DFT results

ordered Ge₀.₅Si₀.₅O₂ in Cmmm, +2.4% strain along the [100] axis, no transverse cell relaxation
functional: DFT (PBE)
remark: without LO-TO splitting
highest optical phonon frequency at Γ: 827 cm^-1

Te₂SO₉ in Cmmm
functional: DFT (PBE)
remark: doubtful
D(E) averaged from about 0.4 eV below to about 0.4 eV above EF: 0.257 states/eV per atom

NaCl-type erbium monoantimonide
functional: DFT (PBEsol)
atomic volume: 28.8 A^3/atom
observed: volume 28.46 Å³/atom (diffraction)

Al₄PAs₂Sb in Pmm2, +3% biaxial strain parallel to (001)
functional: PET-OMat-S (machine-learned potential)
E(ε) − E(0): 13.39 meV atom⁻¹
average in-plane stress (tensile positive): 2.834 GPa

MgSnSe₂ in P4mm
functional: HSE06@PBE
calculated minimum direct band gap: 1.266 eV

B2 nickel monoaluminide in Pm3̄m
functional: AM05
D(E) averaged from about 0.2 eV below to about 0.2 eV above EF: 0.417 states/eV per atom
average vF: 7.288 10⁵ m/s
modulus of rigidity (Hill average): 79.44 GPa
modulus of elasticity (Hill average): 206.8 GPa
E − E(CuPt-type): -262.9 meV atom⁻¹
Voigt-Reuss-Hill Poisson ratio ν_VRH: 0.302
observed: shear modulus 71.5 GPa (B2, 298 K), Young's modulus 206 GPa (B2), Poisson's ratio 0.318 (ultrasonic pulse-echo)

YScAl₂O₆ in P2₁/c
functional: DFT (PBE)
K0: 137 GPa

TlYS₂ in R3̄m
functional: DFT (PBE)
calculated minimum direct band gap: 2.495 eV

SrTiNi₂Zn in Amm2
functional: DFT (PBEsol)
atomic volume: 17.7 A^3/atom

ZrTiSe4 in P2/m, +1.2% biaxial strain in the (100) plane
functional: r2SCAN+D3(BJ)
E(ε) − E(0): 2.683 meV atom⁻¹
average in-plane stress (tensile positive): 1.625 GPa

W2Mo2S7Se in P3m1, +1% biaxial strain in the (0001) plane
functional: PBE+D3(BJ)
strain perpendicular to the (0001) plane: -0.341 %

MnBiS₂Cl in C2/m, +3% biaxial strain parallel to (001)
functional: PBE+U
largest atomic spin magnetic moment: 4.557 μ_B

BiSb₃Te₆, two-dimensional (2D) nanosheet, in-plane εxx = εyy = +1.5%
functional: PBEsol+D3(BJ)
electron affinity: 4.56 eV

ordered Zr₀.₅Ti₀.₅Ge in R3̄m, +1.6% [0001] uniaxial strain
functional: revTPSS
D(E) averaged from about 0.2 eV below to about 0.2 eV above EF: 0.281 states/eV per atom
average vF: 3.860 10⁵ m/s

GeSiCSn in P3m1
functional: DFT (r2SCAN)
remark: doubtful: it includes the strain energy of another functional's geometry
ΔEf: 0.50 eV/atom

Hf2SiGeTe8 in Pmmm
functional: PET-OMat-S (machine-learned potential)
remark: without LO-TO splitting
highest optical phonon frequency at Γ: 256 cm^-1

InGaN2 in P3m1, -1.5% biaxial strain in the (11-20) plane
functional: DFT (PBEsol)
strain perpendicular to the (112̄0) plane: 1.300 %

Co₂Mn₂O₇ in Fdd2
functional: PBE+U
largest atomic spin magnetic moment: 2.690 μ_B

GaIn₆P₇ in R3m, -1.6% biaxial strain parallel to (0001)
functional: DFT (r2SCAN)
hole effective mass (harmonic mean over directions): 0.199 m_0

Pb₃SSe₂ in C2/m, +2.4% biaxial strain parallel to (001)
functional: DFT-LDA
atomic volume: 26.8 A^3/atom

InB₅N₆ in P6̄2m
functional: r2SCAN+D3(BJ)
atomic volume: 10.0 A^3/atom

Si2N2O in Cmc21, +2% uniaxial strain along [100]
functional: DFT-LDA
electron band mass: 0.63 m_0

hafnium(IV) carbide in P6₃/mmc
functional: PET-MAD-S 1.6 (machine-learned potential)
ΔEf: -0.88 eV/atom
observed: HfC (Fm-3m): formation enthalpy -230.1 kJ/mol (298 K)

AlB₅N₅Sb in Cm
functional: rev-vdW-DF2
calculated bandgap: 0.00 eV

Zn₂GeSiN₄ in Pc
functional: PET-MAD-S 1.6 (machine-learned potential)
ΔEf: -0.68 eV/atom

In₂GaP₃ in I4̄m2
functional: HSE06@PBE
calculated minimum direct band gap: 1.610 eV

ordered Ta₀.₅Nb₀.₅C in P6̄m2
functional: DFT (PBE)
atomic volume: 11.5 A^3/atom

Li3Co2NiO6 in C2/m, +1.6% biaxial strain in the (001) plane, other dimensions held
functional: DFT (PBEsol)
magnetic moment per atom: 0.08 Bohr magnetons per atom

Sr₄Mn₆SO₁₆ in Fmm2
functional: DFT (r2SCAN)
magnetic moment per atom: 0.00 Bohr magnetons per atom

Cs₂NaCoF₆ in Fm3̄m, -1% [111] uniaxial strain
functional: DFT (PBE)
spin polarization near EF: -100 %
largest atomic spin magnetic moment: 3.009 μ_B

Ba3ZrHf2O9 in P4/mmm, +1.5% uniaxial strain along [001]
functional: revPBE
electron band mass: 0.49 m_0

HfVS₄ in P6̄m2, (101̄0)-layered antiferromagnetic order
functional: PBE+D3(BJ)
magnetic moment per atom: 0.00 Bohr magnetons per atom